DFT results

Crystal	Symmetry	Theory	Result	experiment
LaMnNbO6Sr	Pc	r2SCAN	percentage of the positive CTE contribution offset by negative-Grüneisen modes at 300 K (r2SCAN) 0.00 %; mean linear thermal expansion coefficient at 300 K within the full quasi-harmonic approximation (r2SCAN) 8.8 ppm/°C	-
GdScO3	Pnma	r2SCAN	percentage of the positive CTE contribution offset by negative-Grüneisen modes at 300 K (r2SCAN) 0.00 %; mean linear thermal expansion coefficient at 300 K within the full quasi-harmonic approximation (r2SCAN) 7.9 ppm/°C	linear thermal expansion coefficient 10.9 10⁻⁶/K (orthorhombic perovskite, single crystal)
type-I clathrate Na4Si23	-	r2SCAN	percentage of the positive CTE contribution offset by negative-Grüneisen modes at 300 K (r2SCAN) 5 %; mean linear thermal expansion coefficient at 300 K within the full quasi-harmonic approximation (r2SCAN) 9.0 ppm/°C	linear thermal expansion coefficient 20 10⁻⁶/K (type I clathrate, 298 K)
Ta2GaC MAX phase	P63/mmc	r2SCAN	percentage of the positive CTE contribution offset by negative-Grüneisen modes at 300 K (r2SCAN) 0.00 %; mean linear thermal expansion coefficient at 300 K within the full quasi-harmonic approximation (r2SCAN) 7.1 ppm/°C	-
S8ScTi4	R-3m	r2SCAN	percentage of the positive CTE contribution offset by negative-Grüneisen modes at 300 K (r2SCAN) 0.00 %; mean linear thermal expansion coefficient at 300 K within the full quasi-harmonic approximation (r2SCAN) 13.9 ppm/°C	-
Zr2Co2Ga	Immm	r2SCAN	percentage of the positive CTE contribution offset by negative-Grüneisen modes at 300 K (r2SCAN) 0.00 %; mean linear thermal expansion coefficient at 300 K within the full quasi-harmonic approximation (r2SCAN) 9.8 ppm/°C	-
HfTiN	Cmmm	r2SCAN	percentage of the positive CTE contribution offset by negative-Grüneisen modes at 300 K (r2SCAN) 0.00 %; mean linear thermal expansion coefficient at 300 K within the full quasi-harmonic approximation (r2SCAN) 6.3 ppm/°C	-
CoNiV6	Pm-3	r2SCAN	percentage of the positive CTE contribution offset by negative-Grüneisen modes at 300 K (r2SCAN) 0.00 %; mean linear thermal expansion coefficient at 300 K within the full quasi-harmonic approximation (r2SCAN) 7.2 ppm/°C; thermal mismatch stress per kelvin on silicon (r2SCAN thermal expansion) 1.74 MPa/K	-
Hf3Nb2Ga3	P63/mcm	r2SCAN	percentage of the positive CTE contribution offset by negative-Grüneisen modes at 300 K (r2SCAN) 0.00 %; mean linear thermal expansion coefficient at 300 K within the full quasi-harmonic approximation (r2SCAN) 7.5 ppm/°C; thermal mismatch stress per kelvin on silicon (r2SCAN thermal expansion) 1.39 MPa/K	-
pyrochlore Lu2O7Sn2	-	r2SCAN	percentage of the positive CTE contribution offset by negative-Grüneisen modes at 300 K (r2SCAN) 0.00 %; mean linear thermal expansion coefficient at 300 K within the full quasi-harmonic approximation (r2SCAN) 9.8 ppm/°C	linear thermal expansion coefficient 8.97 10⁻⁶/K (powder, 298 to 1273 K, high-temperature X-ray diffraction)
C2GdNi	Amm2	r2SCAN	percentage of the positive CTE contribution offset by negative-Grüneisen modes at 300 K (r2SCAN) 0.00 %; mean linear thermal expansion coefficient at 300 K within the full quasi-harmonic approximation (r2SCAN) 8.0 ppm/°C; tensile modulus × squared mean CLTE (300 K, r2SCAN) 15.0 J/(m³ K²)	-
ScSe8Ti4	C2	r2SCAN	percentage of the positive CTE contribution offset by negative-Grüneisen modes at 300 K (r2SCAN) 13 %; mean linear thermal expansion coefficient at 300 K within the full quasi-harmonic approximation (r2SCAN) 9.0 ppm/°C	-